compound  space group  system  method  remark  result  measured
monoclinic InTaO4  -  -  MACE-MPA-0 (machine-learned potential)  -  V/N 12.5 A^3/atom  volume = 11.98 Å³/atom (diffraction)
Sc2CF2  R-3m  ε_biax = +2.25% in the (0001) plane  rVV10  -  lowest zone-centre optic mode frequency (negative when imaginary) 159.5 cm⁻¹  -
Zr3S2Se4  R3  ε_[0001] = +2%, uniaxial  HSE06+D3  -  lowest zone-centre optic mode frequency (negative when imaginary) 64.44 cm⁻¹  -
InAlS3 (indium aluminum sulfide)  R3c  -4.5% strain along [0001], no Poisson relaxation  DFT-r2SCAN  -  energy relative to the unstrained structure 18.92 meV atom⁻¹; uniaxial stress σ (positive in tension) -7.051 GPa  -
Ca3Sn intermetallic  Pm-3m  -  HISS  without LO-TO splitting  highest Γ-point phonon frequency 227 cm⁻¹  -
Hf2TiSe4Te2  P3m1  [11-20]–[0001] shear strain: +6.75%  HSE06+D3(BJ)  -  calculated bandgap 0.00 eV  -
V7W intermetallic  I4/mmm  -  OFR2  -  density of states N(E) averaged over approximately E_F ± 0.2 eV 1.560 states/eV per atom  -
Hf3ZrN2 (hafnium zirconium nitride)  Amm2  -  HISS  -  density of states N(E) averaged over approximately E_F ± 0.2 eV 0.337 states/eV per atom  -
Zr3TiN4 (zirconium titanium nitride)  Pmm2  -  DFT-HSE06  -  calculated bandgap 0.00 eV  -
K2GeSeTe  P21/m  -  DFT-r2SCAN  -  V/N 36.5 A^3/atom  -
TaPt2 intermetallic  Immm  -  DFT-HSE06  -  V/N 15.7 A^3/atom  TaPt2 (Cmcm): volume = 15.90 Å³/atom (diffraction)
Cu2CaCl4 (copper calcium chloride)  P-42m  -  r²SCAN+D3(BJ)  -  lowest zone-centre optic mode frequency (negative when imaginary) 33.27 cm⁻¹; average electronic part of the relative permittivity 3.367; polarization-averaged long-wavelength refractive index 1.835; birefringence (n_e − n_o) -0.031  -